| crystal | symmetry | system | theory | remark | result | experimental value |
|---|---|---|---|---|---|---|
| Ga1 In2 Se3 | - | sheet | PBEsol | doubtful | valence band maximum below the vacuum level 5.86 eV | - |
| CuAu-ordered Ga₂AsP | - | - | PBE | - | mean atomic volume 22.2 Å³/atom | - |
| Ga7 Te10 | R32 | - | r²SCAN | - | unit cell dimension a 14.58 Å; c-axis lattice parameter 18.03 Å | a = 14.323, c = 17.855 Å (diffraction) |
| Li1 O4 Ti2 | Imm2 | (010) slab, 6.0 Å thick layer | MACE-MPA-0 (machine-learned potential) | - | E_surf 0.60 J/m² | - |
| Cu7 Zn1 | P2/m | Fe_Cu center (site 1 of 5), 1 out of 28 | PBEsol | - | substitutional energy 0.68 eV | - |
| B2 cobalt monoaluminide | - | (110) slab, 8.0 Å thick layer | revPBE | - | density of states within about 0.2 eV of the Fermi energy 0.692 states/eV per atom | - |
| B2 N1 P1 | R3m | (112̄0) slab, 5.8 Å thick layer | PBE | - | valence band maximum below the vacuum level 5.38 eV | - |
| dibismuth tritelluride (Bi₂Te₃) | R3̄m | sheet, 3L | LDA | - | cleavage energy E_cl 0.30 J/m² | - |